DFT results

HfNiO₃ in R3c, no. 161 (on the lattice of NiTiO3) was studied in GGA-PBEsol (remark: doubtful), where its CBM effective mass equals 3.55 m₀.
ZrCuSiAs-type AsLaMnO in P4/nmm, no. 129 (at 4 GPa) was studied in r²SCAN (remark: doubtful), where its CBM effective mass equals 3.93 m₀.
CuMgO₂ in P6̄m2, no. 187 was studied in GGA-PBEsol, where its mean atomic volume equals 10.9 Å³/atom.
Within GGA-PBEsol, AgLiS in F4̄3m, no. 216 is found to have a calculated band gap E_g of 0.45 eV.
Within GGA-PBE, Pb3CdSn2Te6 in Amm2 is found to have a calculated band gap E_g of 0.00 eV.
Cl₁₂GaK₄Ta in R3̄m, no. 166 (on the lattice of K4InTaCl12) was studied in HSE06, where its calculated minimum direct energy gap equals 2.704 eV.
Within rSCAN, HfZrAs4 in Pmn21 (-1.5% biaxial strain in the (100) plane) is found to have a density of states within about 0.4 eV of the Fermi energy of 0.148 states/eV per atom.
blue gold (AuIn₂) was studied in LDA (VWN)+SOC, where its density of states within about 0.2 eV of the Fermi energy equals 0.350 states/eV per atom and its average v_F equals 10.90 10⁵ m/s.
Mo₂S₇SeW₂ in P3m1, no. 156 (-1.5% biaxial strain in the (0001) plane) was studied in GFN1-xTB (tight binding), where its harmonic mean of the directional hole effective masses equals 0.877 m₀, its total energy per atom referenced to zero strain equals 5.248 meV per atom and its average in-plane stress (σ_xx + σ_yy)/2 (tensile > 0) equals -3.296 GPa.
Fe4CoPt2Ni in R3m was studied in r²SCAN, where its magnetic moment equals 1.92 μ_B/atom.
Within PET-OMAD-S (machine-learned potential), AlAsGaN in P3m1, no. 156 (on the lattice of GaAlNP) is found to have a lowest optical-branch frequency at the BZ center (negative for an imaginary mode) of 87.76 cm⁻¹.
Within LDA, InTe in P6₃/mmc, no. 194 is found to have a C44 of 8.39 GPa.
Within PET-OMat-S (machine-learned potential), S₈SnTa in P422, no. 89 is found to have a lowest optical-branch frequency at the BZ center (negative for an imaginary mode) of 45.53 cm⁻¹.
Within GGA-PBE, a 2D sheet of S₂W (+1% biaxial strain in its plane) is found to have a total energy per atom referenced to zero strain of 3.004 meV per atom and an average in-plane stress σ_2D (+ tensile, − compressive) of 1.702 N/m.
Br₂P₂Y₂Zn in R3m, no. 160 (on the lattice of Y2CdP2Br2) was studied in r²SCAN, where its CBM effective mass equals 0.27 m₀.
Within B3LYP, WO3 in Pm-3m (-1% uniaxial strain along [110]) is found to have a calculated band gap E_g of 1.99 eV. When WO3 (P21/c) is measured, the band gap is 2.7 eV (n-type).
Within GGA-PBE, ordered Si₀.₅Ge₀.₅ in C2/c, no. 15 (at 2 GPa) is found to have a calculated minimum direct energy gap of 0.699 eV.
Within HSE06, a sheet of GaAlO3 (remark: doubtful) is found to have a conduction band minimum below the vacuum level of 6.58 eV.
Within GGA-PBEsol, NiAs-type MoN in P6₃/mmc, no. 194 (-0.75% uniaxial strain along [1-100]) is found to have a density of states within about 0.2 eV of the Fermi energy of 0.467 states/eV per atom, an average v_F of 6.944 10⁵ m/s, a total energy per atom referenced to zero strain of 0.925 meV per atom and an axial stress under uniaxial loading (tensile positive) of -3.853 GPa.
Within r²SCAN, Cl₄PbSn in P2/m, no. 10 is found to have a harmonic mean of the directional hole effective masses of 1.266 m₀.
Within PET-OMat-S+D3(BJ) (machine-learned potential), Te-I (-4.5% uniaxial strain along [1-100], other dimensions held) is found to have a lowest optical-branch frequency at the BZ center (negative for an imaginary mode) of 78.44 cm⁻¹.
Si3N4 in Fd-3m (on the lattice of Ge3N4) was studied in revPBE, where its calculated band gap E_g equals 2.62 eV. In experiments on unstrained Si3N4 (amorphous), the band gap is 5.0 eV (stoichiometric).
Within PET-MAD-S 1.6 (machine-learned potential), Al₂C₄Ta₃Ti₃ in P3̄m1, no. 164 is found to have a Hill-averaged shear modulus G_H of 124.2 GPa, a VRH Young's modulus of 296.2 GPa, a C11 of 315.4 GPa, a C12 of 78.27 GPa, a C13 of 92.49 GPa and a C33 of 286.8 GPa.
Within PET-OMat-S (machine-learned potential), ordered Zr₀.₅Ti₀.₅H in Pmm2, no. 25 (remark: without LO-TO splitting) is found to have a top zone-centre optical mode of 1383 cm⁻¹.
CuKO₃Sb in Imm2, no. 44 was studied in GGA-PBE, where its mean atomic volume equals 14.7 Å³/atom.
Within GGA-PBE, C₂GePb₃ in P3m1, no. 156 is found to have a ΔE_f of 1.16 eV/atom.
AlGaO₄Zn in R3m, no. 160 (-3% uniaxial strain along [11-20]) was studied in GGA-PBE, where its CBM effective mass equals 0.26 m₀.
Within PBE+D3(BJ), HfPtS₄ in P2/m, no. 10 (+1% uniaxial strain along [100]) is found to have a lattice parameter a of 5.690 Å, a b-axis length of 3.586 Å, a c-axis lattice parameter of 5.854 Å, a density of 6.982 g/cm³, an average nearest-neighbor distance ⟨d_NN⟩ of 2.442 Å and a shortest bond length from Pt to its first coordination sphere of 2.415 Å.
La2Zn17 in R-3m was studied in PET-OMat-S (machine-learned potential), where its mean atomic volume equals 16.9 Å³/atom. Experiment gives it a volume of 16.89 Å³/atom (diffraction).
AlBrPRb in Cc, no. 9 (+0.5% biaxial strain in the (100) plane) was studied in PBE+D3(BJ), where its calculated minimum direct energy gap equals 2.059 eV.
Within SevenNet-0 (machine-learned potential), LaYCo4P4 in C2/m is found to have a lowest optical-branch frequency at the BZ center (negative for an imaginary mode) of 76.55 cm⁻¹.
AgCrSSe in R3m, no. 160 was studied in PBEsol+U, where its harmonic mean of the directional hole effective masses equals 0.457 m₀ and its largest local magnetic moment (spin contribution) equals 3.173 Bohr magnetons.